Calculated properties

According to PBE+D3(BJ), a nanosheet of WSTe in R3m (2-layer-thick film) has a cleavage energy of 0.79 J/m2.
According to optB88-vdW, a nanosheet of HfSSe in P2₁/m (3-layer-thick film) has a calculated band gap of 0.81 eV.
At the PBE level, a (112̄0)-oriented CSi₃ surface in R3m (t_film = 8.2 Å) shows a calculated band gap of 0.00 eV.
At the PBE level, Sn₂Si₂GeC₃ in R3m shows a volume of 15.9 Å³/atom.
At the PBE level, a neutral Mg-site vacancy (VMg) in ordered Mg₀.₅Zn₀.₅O in R3̄m (periodic cell with 32 atoms) (remark: doubtful: the moment doesn't fit the electron count, so bands are partly filled on this k-mesh) shows a calculated widest gap near the Fermi level of 2.207 eV and a calculated gap between filled and empty levels of 0.000 eV. Experimentally, Mg0.5Zn0.5O (alloy) has a band gap of 4.5 eV (film, metastable solid solution).
At the PBE level, a Bi substitutional on Ge (BiGe) (next to 4 Si) in ordered Sn₀.₁₂₅Si₀.₃₇₅Ge₀.₅ in Amm2 (25% bismuth-substituted, -2.4% equibiaxial strain in (010) ∥ cubic {110}) shows a lattice constant a of 3.969 Å, a lattice constant b of 8.988 Å, a lattice constant c of 11.26 Å, a mean distance from the doped site to its 4 nearest neighbours of 2.747 Å and a change in volume per atom of 9.169 %.
According to LDA, a (110)-oriented CsCl-type LiHg surface (t_film = 9.2 Å) has a density of states within about 0.2 eV of the Fermi level of 0.376 states/eV per atom.
According to optB88-vdW, Bi substituting for Hf in HfSnS4 in P-3m1 (1 in 4) has a calculated widest gap near the Fermi level of 0.924 eV and a calculated gap between filled and empty levels of 0.000 eV.
According to HSE06@PBE, a (112̄0)-oriented RbLiO surface in P6₃/mmc (t_film = 5.1 Å) has an electron affinity of 1.32 eV.
According to PBEsol, a (112̄0)-oriented L11 NiCu surface (t_film = 4.9 Å) has a surface energy of 2.39 J/m2.
At the r²SCAN level, a (001)-oriented WGeSi surface in Cmcm (t_film = 9.3 Å) shows a density of states within about 0.2 eV of the Fermi level of 0.514 states/eV per atom.
According to PBE0@PBE, BaSnHf₂O₆ in Pmm2 has a calculated band gap of 4.95 eV.
According to r²SCAN+D3(BJ), a neutral Ca vacancy in 3R-CaSi2 in R-3m (48-atom cell) (remark: doubtful: the average over energy may be far from the value at the Fermi level itself, and can even change the other way) has a density of states within about 0.4 eV of the Fermi level of 0.120 states/eV per atom.
According to PBE, a Cl substitutional on S (ClS) (6-fold site) in CsSbS₂ in P2₁/c (with 12.5% chlorine) has a lattice constant a of 8.181 Å, a lattice constant b of 9.861 Å, a lattice constant c of 7.400 Å, a mean distance from the doped site to its 2 nearest neighbours of 3.195 Å and a change in volume per atom of 3.319 %.
According to PBE+D3, a neutral Sb-on-Te antisite defect (SbTe) (3-fold site) in a sheet of AsSbSTe₂ (in-plane strain εxx = εyy = +1.6%, 35 atoms per cell, elemental reference states) (remark: doubtful: it includes the strain energy of another functional's geometry) has a defect formation energy of 0.49 eV.
At the PBE level, a (101̄0)-oriented 211 MAX phase V₂AlC surface (t_film = 10.1 Å) shows a work function of 3.87 eV.
According to r²SCAN, a (112̄0)-oriented ordered MgS₀.₅Se₀.₅ surface in R3m (t_film = 6.2 Å) (remark: doubtful: it includes the strain energy of another functional's geometry) has a surface energy of 0.61 J/m2.
According to r²SCAN+D3(BJ), Al₃Ga₃As₂P₄ in Cm (remark: doubtful: it includes the strain energy of another functional's geometry) has an energy of mixing from AlGaAs2 and AlGaP2 in the Cm structure of -0.090 meV/atom.
According to LDA, a nanosheet of Sb₂Te₃ in R3̄m (1-layer-thick film) has an ionization energy of 5.12 eV.
At the PBEsol level, C₂Si₃ in Cm shows a mean distance from C to its 4 nearest neighbours of 1.745 Å.
At the revPBE level, a (0001)-oriented Cu₂Al₃ surface in P3̄m1 (t_film = 5.1 Å) (remark: doubtful: the k-mesh, or the interpolation on it, may be too coarse) shows a density of states within about 0.2 eV of the Fermi level of 0.355 states/eV per atom.
According to r²SCAN, a (110)-oriented chalcopyrite MgSiN₂ surface (t_film = 8.2 Å) has an ionization energy of 5.52 eV.
According to r²SCAN, MgSc₂S₄ in Fd3̄m has a lattice constant a of 10.66 Å, a density of 2.656 g/cm³, a mean distance to the nearest neighbour of 2.488 Å and a mean distance from Mg to its 4 nearest neighbours of 2.447 Å. As measured, MgSc2S4 (Fd-3m) has a = 10.627 Å (diffraction).
At the PBEsol level, the (11-20) surface of HfZrN2 in P-6m2 (4.7 Å film) shows a surface energy of 2.81 J/m2.
At the revPBE level, Sc substituting for Al in wurtzite AlN in P63mc (1 in 18) (remark: doubtful: it includes the strain energy of another functional's geometry) shows a substitution energy of -0.07 eV.
According to PBE, ZnCd3SSeTe2 in Pmm2 has a density of 5.277 g/cm³, a mean distance to the nearest neighbour of 2.602 Å, a lattice constant a of 4.390 Å, a lattice constant b of 8.848 Å, a lattice constant c of 6.229 Å and a mean distance from Cd to its 4 nearest neighbours of 2.734 Å.
At the PBE+D3(BJ) level, a nanosheet of ordered InTe₀.₅Se₀.₅ in Cm (2-layer-thick film) (remark: doubtful) shows an electron affinity of 4.29 eV.
At the PET-MAD-S 1.6 (machine-learned potential) level, a (101̄0)-oriented cinnabar-type HgSe surface (t_film = 9.8 Å) shows a surface energy of 0.35 J/m2.
According to PBEsol+D3(BJ), the (001) surface of rock-salt RbF in Fm-3m (14.0 Å film) has a surface energy of 0.43 J/m2.
According to PBE, a (001)-oriented HfZr₂N₃ surface in I4/mmm (t_film = 13.7 Å) has a surface energy of 1.48 J/m2.
At the PBE0 level, a neutral In-site vacancy (VIn) (site 2 of 3) in ordered In₀.₅Ga₀.₅N in P3m1 (periodic cell with 36 atoms) shows a net spin moment of the cell of 3 μB and a largest spin moment on one atom of 0.553 μB.
According to PBEsol, a Mn substitutional on Cd (MnCd) in CdTe (1 out of 16) has a substitution energy of 0.90 eV.